First-principles data

- monoclinic Li6CuO2(O2)4 in Cm: PBE cell volume per atom 9.3 Å³/atom
- orthorhombic CaPtZn in Pnma: r²SCAN magnetization M 0.00 Bohr magnetons per atom
- triclinic Sr4Mn2Mo2O11 in P1: r2SCAN+U cell volume per atom 13.8 Å³/atom
- tetragonal Si5H8Cl4 in I-4: r2SCAN+D4 cell volume per atom 17.1 Å³/atom; vs expt.: volume = 17.44 Å³/atom (150 K, diffraction)
- LiMgCl3 in C2/m: r2SCAN0 cell volume per atom 20.3 Å³/atom
- tetragonal Cu2MgBr4 in I-42m: r2SCAN+rVV10 magnetization M 0.00 Bohr magnetons per atom
- orthorhombic NbIBr3 in Immm: r2SCAN+rVV10 magnetization M 0.00 Bohr magnetons per atom
- InGaAs2 in I-42d: r2SCAN+rVV10 shear modulus G 37 GPa, E 93 GPa
- tetragonal RbBr2Cl in P4/mmm: r²SCAN ΔE_f -1.10 eV/atom
- orthorhombic manganese chloride in Pbcn: a study of an altermagnet's splitting in HSE06 (with r2SCAN+U+rVV10's k-mesh correction) mean AM spin splitting at the HSE06 level 0.057 eV
- trigonal K2TeSe3 in P-3: r2SCAN+rVV10 theoretical density 3.65 g cm⁻³, energy above the convex hull of competing phases 33 meV per atom, crystal binding energy relative to isolated atoms 2.87 eV/atom
- Ca2AuO2Cl in R-3m: r2SCAN+rVV10 ΔE_f -2.39 eV/atom
- AgHF3 in Pnma: r²SCAN energy above the convex hull of competing phases 29 meV per atom
- orthorhombic rubidium beryllium phosphate in Pna2_1: DD-RSH-CAM with spin-orbit coupling computed E_g^dir − E_g (DD-RSH-CAM) 0.00 eV
- orthorhombic K2CoO2 in Cmcm: r2SCAN+rVV10 maximum atomic magnetic moment μ_max 2.18 μB, spontaneous magnetization 0.00 T, energy gain of the FM state over the most stable alternative spin configuration -170.2 meV per magnetic atom
- monoclinic Sr3Au8Sn3 in C2/m: r²SCAN theoretical density 11.02 g cm⁻³, crystal binding energy relative to isolated atoms 3.63 eV/atom, density of states at the Fermi level 0.35 per eV per atom
- KRuO2F in I41/a: r²SCAN maximum atomic magnetic moment μ_max 0.85 μB, spontaneous magnetization 0.00 T, energy gain of the FM state over the most stable alternative spin configuration -72.5 meV per magnetic atom
- Cs2Li3CrO4 in Ibam: r²SCAN cell volume per atom 15.7 Å³/atom
- tetragonal indium(I) tetrafluoroborate in I4_1/amd: HSE06 computed min. direct gap 5.36 eV
- CaCu5-type YCu5: PBE magnetization M 0.00 Bohr magnetons per atom
- tetragonal Fe2GaGeN4 in I-4: r²SCAN cell volume per atom 11.3 Å³/atom
- rhombohedral bismuth(III) selenide in R-3c, non-spin-polarized: r2SCAN+rVV10 theoretical density 7.03 g cm⁻³, crystal binding energy relative to isolated atoms 3.00 eV/atom; vs expt.: Bi2Se3 (R-3m): density = 7500 kg/m³, cohesive energy = 2.62 eV per atom (heats of formation)
- α-triphosphorus pentanitride in C2/c: HSE06 computed band gap 5.06 eV; vs expt.: P3N5 (amorphous): optical gap = 5.1 eV (film, approximate value)
- trigonal NaCuCoS2 in P3m1: r²SCAN maximum atomic magnetic moment μ_max 2.20 μB, spontaneous magnetization 0.00 T, spin polarization ratio at the Fermi energy (absolute value) 0.0 %, energy gain of the FM state over the most stable alternative spin configuration -58 meV per magnetic atom